Calculated properties

optB86b-vdW predicts that L12 PdCu$_3$ (space group Pm$\bar{3}$m) has a density of states within about 0.2 eV of the Fermi level of 0.379 states/eV per atom.
r2SCAN+SOC gives WRu$_2$Ag (space group Fm$\bar{3}$m) a volume of 14.9 Å³/atom.
PET-OMat-S (machine-learned potential) predicts that zinc-blende ZnS (space group F-43m) (+1.6% biaxial strain in the (001) plane, other dimensions held) has an energy relative to the unstrained cell of 4.772 meV/atom and a mean in-plane stress, positive in tension of 2.290 GPa.
DFT-LDA gives zinc-blende CdTe (space group F-43m) (+1.5% biaxial strain in the (001) plane) an electron effective mass of 0.05 m_e. When unstrained CdTe (F-43m) is measured, the electron mass is 0.11 m_e (density-of-states).
DFT (PBEsol) gives Li$_2$CN$_2$ (space group I4/mmm) a volume of 11.6 Å³/atom. As measured, it has a volume of 11.78 Å³/atom (diffraction).
PET-OMAD-S (machine-learned potential) gives layered LiCoO2 (space group R-3m) (+1.5% biaxial strain in the (0001) plane) a lowest optical phonon at the zone centre (negative if imaginary) of 234.7 cm⁻¹, a mean lattice thermal conductivity at 300 K of 21.15 W/(m K), a lattice thermal conductivity across the c axis at 300 K of 28.66 W/(m K), a lattice thermal conductivity along the c axis at 300 K of 6.135 W/(m K) and a mean lattice thermal conductivity at 300 K with a single isotope of each element of 21.50 W/(m K). In experiments on unstrained LiCoO2 (R-3m), the thermal conductivity is 4 W/(m K) (polycrystal, 280 K, steady-state).
PET-OMat-S (machine-learned potential) predicts that B$_2$AsSb (space group R3m) (at 8 GPa) has a volume of 15.2 Å³/atom.
PET-OMAD-S (machine-learned potential) predicts that delta-AuSn (space group P63/mmc) (+3% biaxial strain in the (11-20) plane) has a volume of 23.0 Å³/atom. Measurements on unstrained AuSn (P63/mmc) find a volume of 22.35 Å³/atom (diffraction).